MACE-MPA-0 (machine-learned potential) gives HfZrGe2O8 (C2/m) (+1.5% uniaxial strain along [010]) a volume of 11 Å³/atom.
PBE+U predicts that NbTaO$_{5}$ (Cmcm) has a volume of 19 Å³/atom.
PBE gives Cu$_{5}$Ag$_{2}$Co (P3m1) a volume of 13 Å³/atom.
PBEsol gives CaCu$_{2}$GeTe$_{4}$ (I$\bar{4}$2m) (at 4 GPa) a volume of 24 Å³/atom.
Measurements on unstrained RuSb2 (Pnnm) find a volume of 21.05 Å³/atom (diffraction). vdW-DF-C09 gives marcasite-type RuSb$_{2}$ (-2.4% biaxial strain in the (001) plane) a volume of 21 Å³/atom.
PBEsol gives B20 RuGe (P213) a volume of 14 Å³/atom.
In experiments on InPS4 (I-4) at ambient pressure, the volume is 23.87 Å³/atom (diffraction). PET-OMAD-S+D3(BJ) (machine-learned potential) predicts that InPS$_{4}$ (I$\bar{4}$) (at 4 GPa) has a volume of 20 Å³/atom.
MACE-MPA-0 (machine-learned potential) predicts that Co$_{11}$Ru (Pmm2) (-2% biaxial strain in the (001) plane) has a volume of 11 Å³/atom.
PET-OMAD-S+D3(BJ) (machine-learned potential) predicts that Ga4Te2SeS (Cm) has a volume of 25 Å³/atom.
When unstrained KHg (P-1) is measured, the volume is 36.73 Å³/atom (diffraction). MACE-MPA-0 (machine-learned potential) predicts that KHg (P-1) (+3% biaxial strain in the (001) plane) has a volume of 41 Å³/atom.
LDA gives Y$_{4}$LaAs$_{5}$ (R$\bar{3}$m) a volume of 24 Å³/atom.
PBEsol gives AlCuTi$_{2}$ (Cmmm) (at 4 GPa) a volume of 14 Å³/atom.
PBEsol gives MoNb$_{3}$O$_{8}$ (Cmmm) (remark: doubtful) a volume of 11 Å³/atom.
rev-vdW-DF2 gives MoTiSeTe$_{3}$ (P3m1) (-1.5% uniaxial strain along [11-20]) a volume of 25 Å³/atom.
rev-vdW-DF2 gives In2Al2P3Sb (Amm2) (Imm2 order) a volume of 26 Å³/atom.
EAM (force field) predicts that CuCo$_{3}$WTa (R3m) has a volume of 13 Å³/atom.
PBEsol predicts that GaTbAs (P$\bar{6}$m2) has a volume of 21 Å³/atom.
r2SCAN gives Ni$_{2}$Pt (P2$_{1}$/m) (spins ferromagnetic) a volume of 12 Å³/atom.
PET-OMAD-S (machine-learned potential) gives Cd$_{5}$MgSe$_{3}$Te$_{3}$ (P3m1) (+1% uniaxial strain along [0001]) a volume of 31 Å³/atom.
As measured, CdTe (F-43m) has a volume of 34.01 Å³/atom (diffraction). r2SCAN gives wurtzite CdTe (P63mc) (started as wurtzite) a volume of 35 Å³/atom.
PBEsol gives PdCoSi$_{2}$ (P2$_{1}$) (+1.2% uniaxial strain along [100]) a volume of 12 Å³/atom.
PBEsol predicts that Zr$_{2}$BiKO$_{6}$ (I$\bar{4}$2m) has a volume of 14 Å³/atom.
PBE+U gives VTa$_{3}$O$_{10}$ (Amm2) a volume of 17 Å³/atom.
AM05+U gives CuYOS (Pmm2) (at 5 GPa) a volume of 16 Å³/atom.